First-principles data

Compound; Symmetry; System; experiment; Functional; Remark; Result
MgPt; R-3m; -; MgPt (P213): formation enthalpy -157 kJ/mol (give or take 0.022, at 298 K, by solution calorimetry); PET-OMat-S (machine-learned potential); -; formation energy from the elements -0.57 eV per atom
TaW3S2Se6; Pm, monoclinic; -; -; r²SCAN; -; DOS within ~0.4 eV of E_F 0.235 states/eV per atom
Al2NP; P3m1, trigonal; +4.5% shear deformation between [0001] and [1-100]; -; LDA; without LO-TO splitting; highest-frequency Γ mode without LO–TO splitting 655 cm-1
Pr2TiAlO6; R-3; +0.5% uniaxial strain along [0001]; -; PBE; -; net spin moment 0.50 μB per atom